Simulation summary

Experiment gives ZrW2 (Fd-3m) a = 7.621 Å (C15) and a density of 14.31 g/cm³ (Cu2Mg type). We ran DFT (PBE) on MgCu2-type ZrW2 and found that its lattice parameter a is 7.655 Å, its theoretical density is 13.59 g/cc, its mean nearest-neighbour distance is 2.862 Å, its minimum first-shell distance around W is 2.707 Å and its longest W–X distance (X = first-shell neighbor) is 2.707 Å. In experiments on Ni3TeO6 (R3), a = 5.106, c = 13.762 Å (295 K, X-ray powder diffraction). We ran DFT (r2SCAN) on Ni3TeO6 in R3 and found that its lattice parameter a is 5.096 Å, its lattice parameter c is 13.77 Å, its theoretical density is 6.430 g/cc, its mean nearest-neighbour distance is 1.968 Å, its minimum first-shell distance around Te is 1.927 Å and its longest Te–X distance (X = first-shell neighbor) is 1.971 Å. When MnCoNi in P3m1 (+3% (0001) biaxial strain) is calculated with DFT (PBEsol), the lattice parameter a is 2.503 Å, the lattice parameter c is 5.893 Å, the theoretical density is 8.959 g/cc, the mean nearest-neighbour distance is 2.402 Å, the minimum first-shell distance around Co is 2.376 Å and the longest Co–X distance (X = first-shell neighbor) is 2.503 Å. We ran DFT (PBE) on ordered Sn0.25Ge0.5625Si0.1875 in Cm (-1% (100) biaxial strain) and found that its lattice parameter a is 28.44 Å, its b is 4.136 Å, its lattice parameter c is 7.183 Å, its theoretical density is 4.924 g/cc, its mean nearest-neighbour distance is 2.502 Å and its minimum first-shell distance around Sn is 2.587 Å.